DFT results

Formula; Space group; System; Method; Remark; Result; lab value
Cu5Sb (010); C2/m; 3.7 Å film; HSE06; -; theoretical E_gap 0.00 eV; -
V2CoPd; P4/mmm; (110) surface, 7.4 Å film; r2SCAN+rVV10; -; DOS within ~0.2 eV of EF 1.021 states/eV per atom; -
chalcopyrite SnZnSb2; -; In substituting for Sn (In_Sn), 1 in 8; r2SCAN; -; "cell length a 6.294 Å; c-axis length 12.71 Å; average distance from the dopant site to its 4 nearest neighbors 2.819 Å; relative change in mean atomic volume -0.334 %"; -
La5Rh2Ge; Fmmm; As substituting for Ge, 1 in 4; PBEsol; -; DOS within ~0.4 eV of EF 0.905 states/eV per atom; -
AgPt4Te8; I-4m2; -; LAK; -; DOS within ~0.4 eV of EF 0.392 states/eV per atom; -
Ag3Ba5; P6_3/mcm; Ca substituting for Ba (Ca_Ba) (14-fold site), 1 in 20; r2SCAN; -; "cell length a 9.970 Å; c-axis length 7.531 Å; average distance from the dopant site to its 14 nearest neighbors 3.782 Å; relative change in mean atomic volume -1.155 %"; -
SnSrBaO4; Cmcm; -; PBEsol+D3; -; theoretical E_gap 2.66 eV; -
AlCuCa; I4/mmm; -; HSE06; -; DOS within ~0.2 eV of EF 0.279 states/eV per atom; -
Al7Ti3 (110); C2/m; 15.0 Å film; r2SCAN+rVV10; -; DOS within ~0.2 eV of EF 0.460 states/eV per atom; -
ZrBrCl; -; 2D sheet; HISS; -; ionization potential (IP) 4.97 eV; -
Nb2Si2BiSb; P4mm; -; HSE06; doubtful: it includes the strain energy of another functional's geometry; E_mix (ref. NbSiSb and NbSiBi, both P4/nmm) 9.014 meV atom⁻¹; -
β-Li3TaO4; C2/c; Re substituting for Ta, 1 in 4; r2SCAN; -; total spin moment per cell 2 Bohr magnetons; -
SnAu2Ba2 (010); Immm; 6.4 Å film; PBEsol; -; surface energy γ 0.50 J/m²; -
Ga4InPSb4; R3m; -; HISS; -; DOS within ~0.4 eV of EF 0.030 states/eV per atom; -
ZrGeO4; C2/c; Ag substituting for Zr (Ag_Zr), 1 in 4; mBEEF; -; "total spin moment per cell 1 Bohr magnetons; largest local magnetic moment (spin contribution) 0.323 Bohr magnetons"; -
Ni2RuW; P4/mmm; neutral Ni antisite on the Ru site (Ni_Ru), 32-atom cell, from the pure elements; HSE06; doubtful: it includes the strain energy of another functional's geometry; energy of formation 0.93 eV; -
Sn5BaTe6 (010); C2/m; 13.6 Å film; HSE06; -; theoretical E_gap 0.87 eV; -
AuRb2Cl; R-3m; -; optB88-vdW; -; mh* (harmonic average over directions) 2.929 m0; -
In2ScN3 (11-20); P3m1; 5.2 Å film; r2SCAN; -; surface energy γ 1.62 J/m²; -
Ca3Pt2Rh2Ge4; Immm; neutral Pt-on-Rh antisite, 33-atom cell; r2SCAN; -; DOS within ~0.4 eV of EF 0.380 states/eV per atom; -
CuPtLa3; C2/m; -; r2SCAN; -; atomic volume 28.3 A^3/atom; -
Cr2Hf4CN5; P-3m1; neutral Hf vacancy (V_Hf) (next to 3 C and 3 N), 48-atom cell, from the pure elements; PET-OMat-S (machine-learned potential); -; energy of formation 4.42 eV; -
Ca4GeS5; -; (100) film, about 9 Å thick (on the ordered crystal's own axes), with Zn for the outermost Ca; BLYP; -; ionization potential (IP) 5.24 eV; -
InS; Pnnm; Ga substituting for In (Ga_In), 1 in 16; PBEsol; doubtful: it relaxed to a cell whose proportions differ from the given one's by over 8%; "theoretical largest eigenvalue gap in the neighborhood of the Fermi level 1.124 eV; theoretical energy of the lowest unoccupied state relative to the highest occupied state 1.124 eV"; undoped InS (orthorhombic, Pnnm): band gap 2.11 eV (single crystal, 10 K, optical absorption)